Computed values

We ran r²SCAN+rVV10 on AcSb in Fm-3m and found that its bulk modulus K is 54 GPa.
We ran r2SCAN on MnCo2Al3 in P-3m1 and found that its bulk modulus K is 157 GPa.
When GeTe2 in P-3m1 is calculated with PBEsol, the bulk modulus K is 60 GPa.
We ran r²SCAN+rVV10 on Ca9Sn3Si4O16I8 in P1 and found that its bulk modulus K is 32 GPa.
We ran r²SCAN+U on K2NiF5 in P4/mmm and found that its bulk modulus K is 30 GPa.
We ran r2SCAN on CaYMgSi2 in Pnma and found that its bulk modulus K is 66 GPa.
As measured, FeF3 (R-3c) has a bulk modulus of 14 GPa (time-of-flight neutron powder diffraction to 8.28 GPa). When FeF3 in Pm-3m is calculated with r²SCAN+U, the bulk modulus K is 115 GPa.
We ran r2SCAN on In7SnO12 in R-3 and found that its bulk modulus K is 156 GPa.
We ran r2SCAN on LiCaAsO4 in P31c and found that its bulk modulus K is 75 GPa.
We ran r2SCAN on Na3LiBe2F8 in P21/c and found that its bulk modulus K is 43 GPa.
When Ba7Ru2O12 in P21212 is calculated with r2SCAN, the bulk modulus K is 72 GPa.
We ran r²SCAN+rVV10 on CdBi3 in Pm-3m and found that its bulk modulus K is 56 GPa.
When GaGe2SbTe6 in R3 is calculated with r²SCAN+rVV10, the bulk modulus K is 27 GPa.
We ran r2SCAN on SrHfV2MoO11 in Cc and found that its bulk modulus K is 53 GPa.
When Li4Cu2Te3 in P-3m1 is calculated with r²SCAN+D4, the bulk modulus K is 41 GPa.
When Ti3O2 in R-3c is calculated with r2SCAN, the bulk modulus K is 216 GPa.
When Be3SiP2Se2 in P-4m2 is calculated with r2SCAN, the bulk modulus K is 90 GPa.
When Ga2Al3SI9 in P1 is calculated with r2SCAN, the bulk modulus K is 6 GPa.
We ran PBEsol on Mg2Ni2H3 in Cmmm and found that its bulk modulus K is 113 GPa.
We ran r2SCAN on Sc8Zn3B12 in Imm2 and found that its bulk modulus K is 142 GPa.
We ran r2SCAN on TaO(AsO4) in C2 and found that its bulk modulus K is 77 GPa.
When Tl6Ti2O6S in C2/m is calculated with r2SCAN, the bulk modulus K is 18 GPa.
When cristobalite-like GeSe2 in I-42d is calculated with r²SCAN+rVV10, the bulk modulus K is 23 GPa.
We ran r²SCAN+rVV10 on PbSn5O12 in Cmmm and found that its bulk modulus K is 201 GPa.